| Crystal | Symmetry | Case | Functional | Remark | Result | lab value |
|---|---|---|---|---|---|---|
| cubic perovskite lanthanum gallium oxide | - | - | HSE06+D3 | - | conduction-band effective mass 0.47 m₀ | - |
| rock-salt InAs | Fm-3m | - | MS0 | - | atomic volume 22.8 Å³/atom | InAs (F-43m): volume = 27.79 Å³/atom (diffraction) |
| ZnCoC4N4Se4 | I-4 | - | hybrid DFT (HSE06) | doubtful: it includes the strain energy of another functional's geometry | formation energy 0.12 eV per atom | - |
| LiPd2Sb | Fm-3m, cubic | - | DFT (r2SCAN) | - | near-Fermi-level density of states (DOS, window half-width ≈ 0.2 eV) 0.380 states/eV per atom; mean Fermi speed 8.641 10⁵ m/s | - |
| NiPt2Cu5 | Pmmm, orthorhombic | - | PET-OMat-S (machine-learned potential) | - | formation energy -0.08 eV per atom | - |
| Pt3Pd4Cu | I4/mmm, tetragonal | at 15 GPa | hybrid DFT (HSE06) | - | atomic volume 13.8 Å³/atom | - |
| simple hexagonal Si | P6/mmm | started as P6/mmm | HSE12 | - | calculated band gap 0.00 eV | Si (diamond-type): band gap = 1.1 eV (indirect) |
| Ag13In3 | Amm2, orthorhombic | -1% [100] uniaxial strain | hybrid DFT (HSE06) | - | calculated band gap 0.00 eV | - |
| Lu2Si2Se7 | C2/m, monoclinic | - | hybrid DFT (HSE06) | - | mean distance between the Se site and its first-shell neighbors 2.261 Å | - |
| Lu4P3Bi | Pm-3m, cubic | - | DFT (r2SCAN) | - | mass per unit volume 8.893 g/cc; average nearest-neighbor distance ⟨dNN⟩ 2.860 Å; unit-cell edge length a 5.719 Å; average distance from the Lu site to its 6 nearest neighbors 2.860 Å | - |
| tungsten tetrabromide oxide | I4, tetragonal | (001) plane strained biaxially by -2.25%, remaining dimensions unchanged | hybrid DFT (HSE06) | - | calculated direct band gap 1.700 eV | - |
| Y5Mo2O12 | C2/m, monoclinic | - | DFT (r2SCAN) | - | formation energy -3.41 eV per atom | - |
| niobium gallium carbide MAX phase | P6_3/mmc, hexagonal | +2.4% [11-20] uniaxial strain | DFT (r2SCAN) | - | lattice parameter c 13.42 Å; mass per unit volume 7.607 g/cc; average nearest-neighbor distance ⟨dNN⟩ 2.337 Å; d_min(C–first shell) 2.177 Å; longest C bond length in the first coordination shell 2.202 Å; mean strain normal to the load axis -0.644 % | unstrained Nb2GaC (P63/mmc): a = 3.13, c = 13.56 Å (powder), density = 7.73 g/cm³ |
| HfWSe4 | P2/m, monoclinic | under biaxial strain of +0.75% in the (001) plane | r2SCAN+rVV10 | - | unit-cell edge length a 6.174 Å; b 3.555 Å; lattice parameter c 6.203 Å; mass per unit volume 8.273 g/cc; average nearest-neighbor distance ⟨dNN⟩ 2.584 Å; d_min(Hf–first shell) 2.642 Å | - |
| V6CSe2 | C2/m, monoclinic | - | PET-OMat-S (machine-learned potential) | - | K0 159 GPa | - |
| FeRhIr4 | Amm2, orthorhombic | - | DFT (PBEsol) | - | magnetization M 0.39 μB per atom | - |